MoZrSeTe$_3$ in #156 (shear strain of +1.5% between the [11$\bar{2}$0] and [0001] directions) was studied in r2SCAN+rVV10, where its N(E) within ~0.4 eV of E$_F$ equals 0.274 states/eV per atom, its E$_{strained}$ − E$_{unstrained}$ equals 0.172 meV atom⁻¹ and its shearing stress (τ) equals 0.130 GPa. γ-TeO2 in P212121 (+2.25% shear strain between [010] and [100]) was studied in DD-r2SCANH, where its calculated minimum direct band gap equals 5.426 eV. When unstrained TeO2 (alpha-TeO2 (paratellurite), P41212) is measured, the smallest direct gap is 3.79 eV (powder, diffuse reflectance spectroscopy). Within r2SCAN meta-GGA, SrLaO4 in C2/m (C2/m order with 54% unlike pairs) is found to have a mass density of 4.997 g/cm^3, an average nearest-neighbour interatomic distance of 2.028 angstrom, a length of lattice vector a of 14.60 angstrom, a lattice parameter b of 4.076 angstrom, a lattice parameter c of 6.976 angstrom and a cell angle beta (conventional cell) of 111.5 degrees. MoWO$_6$ in #99 (under uniaxial strain of -2.4% in the [110] direction, other dimensions fixed) was studied in DFT-LDA, where its calculated minimum direct band gap equals 0.228 eV. Within optB88-vdW, MnAl$_5$ in #189 is found to have an atomic volume of 14.4 Å³/atom. Within LAK, Al$_2$B$_6$N$_5$P$_3$ in #156 (+2% strain applied along the [1$\bar{1}$00] axis) is found to have a calculated band gap of 0.61 eV. In$_5$N$_2$PAs$_2$ in #160 was studied in HSE06 hybrid DFT (remark: doubtful: it includes the strain energy of another functional's geometry), where its formation enthalpy equals 0.03 eV/atom. Within optB86b-vdW, C2N2S4 in P21/c (remark: doubtful: it includes the strain energy of another functional's geometry) is found to have a formation enthalpy of 0.29 eV/atom. Mg$_2$LaSmCu$_4$ in #187 (-0.5% strain applied along the [0001] axis) was studied in DFT (PBEsol), where its length of lattice vector a equals 4.578 angstrom, its lattice parameter c equals 8.596 angstrom, its mass density equals 6.301 g/cm^3, its average nearest-neighbour interatomic distance equals 2.770 angstrom, its minimum first-shell coordination distance d$_{min}$ of Sm equals 2.836 angstrom and its d$_{max}$ from Sm to its first coordination shell equals 3.359 angstrom. 1T-platinum disulfide was studied in BEEF-vdW (remark: doubtful: it relaxed to a cell whose proportions differ from the given one's by over 8%), where its atomic volume equals 21.6 Å³/atom. In the lab, PtS2 (P-3m1) shows a volume of 18.26 Å³/atom (diffraction). Within optB88-vdW, SnMoS$_4$ in #8 is found to have an atomic volume of 20.7 Å³/atom. Within DFT (PBEsol), Pt$_2$In in #194 (under 10 GPa) is found to have an atomic volume of 15.9 Å³/atom. Na3SiTe3 in C2/m was studied in DFT (PBEsol), where its atomic volume equals 30.1 Å³/atom. Measurements on Na3SiTe3 (P21/c) find a volume of 30.87 Å³/atom (diffraction). Within DFT (PBEsol), WCrSi$_4$C$_6$ in #156 (+2.4% isotropic strain within the (0001) plane) is found to have an atomic volume of 11.3 Å³/atom. Within r2SCAN meta-GGA, Ru2NiCuAl2 in P4mm (at 5 GPa) is found to have an atomic volume of 12.3 Å³/atom. Within DFT (PBEsol), Fe$_2$Pd$_9$Bi in #139 (ordered, space group I4/mmm, 56% unlike pairs) is found to have an atomic volume of 15.0 Å³/atom. Within MACE-MPA-0 (machine-learned potential), Ta$_2$IrCo$_3$Ni$_2$ in #65 is found to have an atomic volume of 12.8 Å³/atom. Within HSE06 hybrid DFT, Sc4SbS2 in Cmcm (-1.5% biaxial strain in the (001) plane) is found to have an atomic volume of 19.9 Å³/atom. ZrSiO4 in I41/amd (+2% biaxial strain in the (110) plane, other dimensions held) was studied in DFT (PBEsol), where its E$_{strained}$ − E$_{unstrained}$ equals 13.51 meV atom⁻¹ and its half-trace of the in-plane stress tensor (compression negative) equals 9.641 GPa. Within vdW-DF-cx, V2ReS6 in Cm, monoclinic is found to have a N(E) within ~0.2 eV of E$_F$ of 0.432 states/eV per atom. Within r2SCAN+SOC, Ta$_5$TiGa$_2$C$_2$ in #38 is found to have a N(E) within ~0.2 eV of E$_F$ of 0.381 states/eV per atom. YRu in #221 was studied in r2SCAN+D3(BJ)-ATM, where its atomic volume equals 19.3 Å³/atom. CdGeO$_3$ (cadmium metagermanate) in #167 was studied in DFT-LDA, where its atomic volume equals 10.2 Å³/atom. As measured, CdGeO3 (C2/c) has a volume of 12.98 Å³/atom (diffraction). Within r2SCAN0, anticotunnite lithium oxide (-0.75% strain applied along the [001] axis) is found to have a calculated band gap of 9.00 eV. Experiment gives unstrained Li2O (Fm-3m) a band gap of 8.0 eV (single crystal).